Calculated properties

| compound | symmetry | case | theory | remark | result | measured |
|---|---|---|---|---|---|---|
| CoNiSi₄ | R3̄m | - | rev-vdW-DF2 | - | mean atomic volume 12.9 Å³ per atom | - |
| BiInSe2Te | - | sheet, -0.5% biaxial strain in its plane | PBE0@PBE | doubtful | electron affinity (EA) 4.27 eV | - |
| ordered Hg₀.₂Zn₀.₈S | R3m | - | Stillinger-Weber (force field) | - | min. optical phonon freq. at Γ (imag. as negative) 38.02 1/cm | - |
| NbSn₃S₈ | P6̄m2 | - | PBE+D3(BJ) | - | mean atomic volume 21.0 Å³ per atom | - |
| BaSrNCl | R3m | - | SevenNet-l3i5 (machine-learned potential) | - | min. optical phonon freq. at Γ (imag. as negative) 73.07 1/cm | - |
| TaWMoC₃ | P3m1 | - | GGA-PBEsol | - | electronic density of states near the Fermi level (within about 0.2 eV) 0.423 states/eV per atom | - |
| HfCrW | Imma | - | SevenNet-0 (machine-learned potential) | without LO-TO splitting | highest phonon wavenumber at q = 0 (without LO–TO splitting) 201 1/cm | - |
| α-BiI | C2/m | - | DFT-LDA | - | theoretical band gap 0.46 eV | band gap = 0.17 eV (roughly, a direct gap, at 80 K, by angle-resolved photoemission, on a single crystal) |
| Cd₂ZnS₃ | I4̄m2 | +3% biaxial strain in the (001) plane | GGA-PBE | - | unit cell dimension a 4.174 Å; lattice parameter c 16.73 Å; volumetric mass density 4.404 g/cm³; mean nearest-neighbor separation 2.487 Å; d_min(Cd–first shell) 2.561 Å; distance from Cd to its farthest first-shell neighbor 2.563 Å | - |
| WSe3 | P4/ncc | -2% biaxial strain in the (001) plane | PBE+D3(BJ) | - | (001) out-of-plane strain 2.922 % | - |
| ordered InSb₀.₂₅As₀.₇₅ | P4̄3m | - | RPBE | doubtful | min. optical phonon freq. at Γ (imag. as negative) 47.42 1/cm | - |
| In₃CuSn | Cm | - | DFT-LDA | - | electronic density of states near the Fermi level (within about 0.2 eV) 0.418 states/eV per atom | - |